r2SCAN meta-GGA run on cubic titanium monosilicide (Pm-3m, cubic), under 1.5 GPa pressure finished: cell volume per atom = 15 Å3/atom
PET-OMat-S (machine-learned potential) run on cubic MoAgCsS4 (F-43m, cubic) finished: cell volume per atom = 45 Å3/atom
r2SCAN meta-GGA run on Fe2P-type palladium silicide finished: cell volume per atom = 14 Å3/atom [measured: volume = 13.94 Å³/atom (diffraction)]
MACE-MPA-0 (machine-learned potential) run on tetragonal TiHf3CN3 (P4mm, tetragonal) finished: cell volume per atom = 11 Å3/atom
DFT-LDA run on tetragonal GeSb2S4 (I-4m2, tetragonal) finished: cell volume per atom = 22 Å3/atom
DFT (PBE) run on orthorhombic Ni3Ru3WTi (Pmm2, orthorhombic), (100) in-plane biaxial strain of +4.5% finished: cell volume per atom = 14 Å3/atom
EAM (force field) run on NiCo2Al6 (P4/mmm), at 4 GPa finished: cell volume per atom = 16 Å3/atom
MACE-MPA-0 (machine-learned potential) run on AlB2-type erbium disilicide, under uniaxial strain of -2% in the [0001] direction finished: cell volume per atom = 19 Å3/atom
DFT (PBE) run on tetragonal TaWO4 (I-4m2, tetragonal), under 12 GPa pressure finished: cell volume per atom = 11 Å3/atom
DFT (PBEsol) run on rhombohedral SnZr2Hf2O10 (R-3m, rhombohedral) finished: cell volume per atom = 11 Å3/atom
DFT-LDA run on AgInS2 (R3m) finished: cell volume per atom = 21 Å3/atom [measured: AgInS2 (R-3m): volume = 19.76 Å³/atom (diffraction)]
GFN1-xTB (tight binding) run on fcc niobium metal finished: cell volume per atom = 19 Å3/atom [measured: Nb (Im-3m): volume = 17.98 Å³/atom (diffraction)]
DFT (PBE) run on tetragonal PbZnSc2 (P4/mmm, tetragonal) finished: cell volume per atom = 22 Å3/atom
rigid-ion Morse (force field) run on monoclinic BST50 (Pm, monoclinic), under uniaxial strain of +1.5% in the [010] direction (remark: doubtful) finished: cell volume per atom = 13 Å3/atom
PET-MAD-S 1.6 (machine-learned potential) run on K2PdCl4 (P4/mmm) finished: cell volume per atom = 29 Å3/atom [measured: volume = 28.77 Å³/atom (diffraction)]
rigid-ion Morse (force field) run on triclinic SnGeSi2O8 (P1, triclinic), (001) in-plane biaxial strain of -1.2% finished: cell volume per atom = 16 Å3/atom